Computed values

compound  symmetry  case  method  result  observed
ZnMg4SSe4  #160  -  SCAN+rVV10  calculated smallest direct gap 2.477 eV  -
Zn2Mg2S3Se  #6  -  AM05  calculated smallest direct gap 2.293 eV  -
Cs2LiYBr6 (cesium lithium yttrium bromide)  #225  -  PBE0  calculated smallest direct gap 6.092 eV  band gap 5.7 eV
CdSiF6  #148  -  HSE  calculated smallest direct gap 7.620 eV  -
BiLi4RbCsSb  #25  -  LDA (VWN)  calculated smallest direct gap 0.369 eV  -
KAg2AlF6 (potassium silver aluminum fluoride)  #225  -  HSE12s  calculated smallest direct gap 5.496 eV  -
Mg6GeO8  Fm-3m  -1.5% biaxial strain in the (001) plane  HSE  calculated smallest direct gap 6.311 eV  -
zinc-blende CdSe  F-43m  -  EV93  calculated smallest direct gap 1.240 eV  band gap 1.7 eV (sphalerite, 300 K, direct)
Ga5P2As2Sb  #160  -  HISS  calculated smallest direct gap 0.952 eV; hole mass (harmonic mean over directions) 0.209 m_e  -
NaBa2AgBr6  R3  at 0.5 GPa  rev-vdW-DF2  calculated smallest direct gap 2.883 eV  -
Pb3GeSe4  P4/mmm  -  HSE  calculated smallest direct gap 0.544 eV; hole mass (harmonic mean over directions) 0.113 m_e  -
CaMo2O5 (calcium molybdenum oxide)  #59  lattice parameters set to CaV2O5 values  r²SCAN  calculated smallest direct gap 0.274 eV  -
ZnS (zinc sulfide)  #186  [1-100] axis strained uniaxially by +1%  r²SCAN  calculated smallest direct gap 2.667 eV  unstrained ZnS (F-43m): band gap 3.72 eV (single crystal, 300 K)
Li2TiN2 (lithium titanium nitride)  #164  -  r²SCAN  calculated smallest direct gap 1.774 eV  -
CuRbCs4O2Te  #123  shear strain of +1.12% between the [110] and [001] directions  GW (G0W0@r2SCAN)  calculated smallest direct gap 1.728 eV  -
wurtzite CdTe  -  [0001] axis strained uniaxially by -1%  sX-LDA  calculated smallest direct gap 1.399 eV; energy relative to the unstrained cell 0.715 meV/atom; uniaxial stress, positive in tension -0.566 GPa  CdTe (P63mc): band gap 1.47 eV (film, UV-Vis absorption)
Au2CdSiTe4  I-4  on the lattice of Au2ZnSiTe4  HSE  calculated smallest direct gap 0.730 eV  -
NaLiTa2S4 (sodium lithium tantalum sulfide)  #164  -  LDA  calculated smallest direct gap 1.572 eV  -
Al3GaN2P2  #6  [001] axis strained uniaxially by +3%  HSE  calculated smallest direct gap 1.469 eV  -
β′-MoO3  -  (001) in-plane biaxial strain of -1%  HSE  calculated smallest direct gap 2.620 eV  MoO3 (orthorhombic alpha-MoO3, Pnma): smallest direct gap 3.2 eV (nanostructure, diffuse reflectance spectroscopy)
MgO  P42/mnm  -  HSE  calculated smallest direct gap 5.031 eV  MgO (Fm-3m): band gap 7.6 eV
alpha-GeTe  -  -  HSE  calculated smallest direct gap 1.067 eV  -
GaAgCsFrCl6  #216  lattice parameters set to FrCsAgInCl6 values  r²SCAN  calculated smallest direct gap 1.687 eV  -
SnCdGe2O6  #146  -  HSE  calculated smallest direct gap 2.878 eV; hole mass (harmonic mean over directions) 1.204 m_e  -